Simulation summary

MnS [P6_3/mmc], P = 2 GPa; GGA-PBE; total magnetic moment per atom 1.05 μB/atom
marcasite-type RuAs2; GGA-PBE; bulk modulus B 148 GPa
Ca2FeVO6 [C2/m]; r²SCAN; largest single-site spin moment (m_max) 4.040 μB
TiWRuCo [P4mm]; GGA-PBE; density ρ 11.62 g cm⁻³; mean nearest-neighbour (NN) spacing 2.584 Å; cell parameter a 2.927 Å; unit-cell parameter c 6.533 Å; avg. NN distance at the W site (14 neighbors) 2.854 Å
ordered Ta0.5Nb0.5C [P-6m2], P-6m2 ordering, 25% unlike pairs; GGA-PBE; cell parameter a 3.053 Å; unit-cell parameter c 5.747 Å; density ρ 10.66 g cm⁻³; mean nearest-neighbour (NN) spacing 2.273 Å
AcN [P6_3mc]; GGA-PBEsol; average volume per atom 24.2 Å3/atom
Ge3Si8C [Cm]; r²SCAN; minimum first-shell coordination distance d_min of C 1.949 Å; maximum distance from C to its first-shell neighbors 2.154 Å
IrInAs [F-43m]; TPSS; average volume per atom 20.0 Å3/atom
layered alpha-LiAlO2, [0001] axis strained uniaxially by +0.5%; GGA-PBEsol; cell parameter a 2.802 Å; unit-cell parameter c 14.26 Å; density ρ 3.386 g cm⁻³; mean nearest-neighbour (NN) spacing 1.964 Å; minimum first-shell coordination distance d_min of O 1.915 Å; maximum distance from O to its first-shell neighbors 2.108 Å; vs expt.: unstrained LiAlO2 (α, NaHF2 type, R-3m): a = 2.801, c = 14.214 Å; unstrained LiAlO2 (α, R-3m): density = 3.401 g/cm³
WO2, atomically thin sheet; GGA-PBE; electron affinity χ 5.02 eV
ZnPb4Se5 [I-4m2]; GGA-PBEsol; calculated bandgap energy 0.22 eV
MoTiSe3Te [P21/m]; rev-vdW-DF2; average volume per atom 22.3 Å3/atom
Pt4Ni2CuAgAl8 [Imm2], (001)-plane biaxial strain: +3%, cell clamped out of plane; GGA-PBE; density of states N(E) averaged over approximately EF ± 0.4 eV 0.305 states/eV per atom; mean in-plane stress σ∥ (positive = tensile) 8.286 GPa
ordered Cd0.5Zn0.5S [R3m], (0001) biaxial strain, ε = -1%; optB88-vdW; total energy per atom referenced to zero strain 1.277 meV/atom; mean in-plane stress σ∥ (positive = tensile) -0.937 GPa
stannite Cu2MnSnSe4; MACE-MPA-0 (machine-learned potential); E_f -0.35 eV/atom
PtAg3 [Pnnm]; PET-OMat-S (machine-learned potential) (remark: without LO-TO splitting); highest Γ-point phonon frequency 178 cm^-1
MgCdZnO3 [P3m1], -1.5% uniaxial strain along [1-100]; CHGNet 0.3.0 (machine-learned potential); wavenumber of the lowest-lying optical phonon at the Brillouin zone centre (negative if imaginary) 46.06 cm^-1
ordered In0.25Ga0.25Al0.5N [Pm]; HSE06@PBE; calculated bandgap energy 2.92 eV
Pb3Cd3S2Se4 [P4mm], (110) biaxial strain, ε = -0.8%; r²SCAN; calculated bandgap energy 0.00 eV
ordered Sn0.5Ge0.5Se0.5Te0.5 [Pmn2_1], [001] axis strained uniaxially by -1%; HSE06@PBE; calculated smallest direct gap 0.918 eV
ordered Mg0.375Cd0.375Zn0.25O [Pmm2], (001) biaxial strain, ε = +1.5%; GGA-PBE; hole conductivity effective mass (directional harmonic mean) 2.998 mₑ; total energy per atom referenced to zero strain 3.566 meV/atom; mean in-plane stress σ∥ (positive = tensile) 3.479 GPa
Zr2InBiTe2 [P-4m2]; MACE-MPA-0 (machine-learned potential); wavenumber of the lowest-lying optical phonon at the Brillouin zone centre (negative if imaginary) 58.50 cm^-1
ordered InSb0.25P0.75 [P-43m], (001) biaxial strain, ε = +1.6%; PET-OMat-S (machine-learned potential) (remark: without LO-TO splitting); highest Γ-point phonon frequency 278 cm^-1
ordered MoS0.5Se1.5 [P3m1]; GW (G₀W₀@LDA) (remark: doubtful); calculated smallest direct gap 1.549 eV
Ti2PtPdSi4 [Pm]; GGA-PBE; E_f -0.50 eV/atom
NaCl-type RbBr; GGA-PBEsol; calculated bandgap energy 4.22 eV; vs expt.: band gap = 7.4 eV (rocksalt)
In2AlAsSb2 [P3m1], P = 6 GPa; PBE0; calculated smallest direct gap 1.031 eV
Sb2Se3, atomically thin sheet, +4% in-plane biaxial strain; GGA-PBEsol; electron effective mass 0.12 mₑ
hcp Ru [P63/mmc]; WC; average volume per atom 13.5 Å3/atom; vs expt.: volume = 13.57 Å³/atom (diffraction)
ordered Ge0.25Si0.75 [Imm2], (010)-plane biaxial strain: +1.5%, cell clamped out of plane; GGA-PBEsol; wavenumber of the lowest-lying optical phonon at the Brillouin zone centre (negative if imaginary) 73.46 cm^-1
SrNi2Ag3 [P6/mmm], (0001) biaxial strain, ε = -1%; GGA-PBEsol; cell parameter a 5.398 Å; unit-cell parameter c 4.212 Å; density ρ 8.259 g cm⁻³; mean nearest-neighbour (NN) spacing 2.703 Å; minimum first-shell coordination distance d_min of Sr 3.116 Å; maximum distance from Sr to its first-shell neighbors 3.423 Å
SnZn3O4 [P3m1]; GGA-PBEsol; average volume per atom 13.2 Å3/atom